Calculated properties

Fe2NNiZn (P4/mmm, no. 123) by GGA-PBEsol → net magnetic moment μ 0.75 μB/atom
Hf3SSeTe4 (P3m1, no. 156), (0001)-plane biaxial strain: +1.6% by r2SCAN+D3(BJ) → mean atomic volume 29.0 Å³ per atom
AlIn4Sb5 (Cm, no. 8) by GGA-PBEsol → mean atomic volume 33.5 Å³ per atom
Cr4Cu3LuO12 (Im-3, no. 204) by r²SCAN (remark: doubtful) → net magnetic moment μ 0.30 μB/atom
AlGaS4Zn (I-4, no. 82), under 0.5 GPa by GGA-PBEsol → calculated E_g^dir 2.877 eV
AlFeGa (I4mm, no. 107) by HSE → enthalpy of formation 0.10 eV/atom
CuAlBr4 (copper(I) tetrabromoaluminate) (I-4, no. 82), lattice fixed to that of CuGaBr4 by LAK → calculated E_g^dir 2.886 eV [observed: unstrained CuAlBr4 (P-42c): optical gap 4.39 eV (powder, diffuse reflectance onset)]
C16H4Br4N4 (P-1, no. 2), (100)-plane biaxial strain: +3.6% by rVV10 → E(ε) − E(0) 3.321 meV/atom, average of the two in-plane principal stresses (tension taken as positive) 0.876 GPa
A15 Cr3Pt by r²SCAN (remark: doubtful: a missing or small moment may come from starting with too little spin, or none) → crystal density 11.70 g/cm³, average nearest-neighbour interatomic distance 2.386 Å, cell length a 4.636 Å, mean distance between the chromium site and the 14 closest atoms 2.694 Å [observed: a = 4.706 Å (A15)]
IrOSr6 (P-31m, no. 162), +1.6% [0001] uniaxial strain by vdW-DF2 → DOS near E_F (about ±0.2 eV) 0.606 states/eV per atom, E(ε) − E(0) 1.859 meV/atom, σ (uniaxial, tension positive) 0.876 GPa
Co4Fe8Ge3Sn (P-43m, no. 215) by r²SCAN → net magnetic moment μ 1.50 μB/atom
matlockite-type BaBrF (P4/nmm, no. 129) by r2SCAN+D4 → calculated energy band gap 5.33 eV [observed: band gap 8.3 eV (excitation spectrum threshold)]
HfN4Ti2V (R3m, no. 160) by v2-sregTM → DOS near E_F (about ±0.2 eV) 0.477 states/eV per atom
MnNiY (Pmma, no. 51) by r²SCAN → crystal density 6.445 g/cm³, average nearest-neighbour interatomic distance 2.436 Å, cell length a 3.658 Å, unit-cell parameter b 4.160 Å, length of lattice vector c 6.858 Å, mean distance between the manganese site and the 3 closest atoms 2.161 Å
AsB2GaN2 (Fmm2, no. 42) by HSE → effective mass of electrons 0.34 m₀
Au2Pd10SSe (I4/mmm, no. 139), +1% [001] uniaxial strain by vdW-DF2 → calculated energy band gap 0.00 eV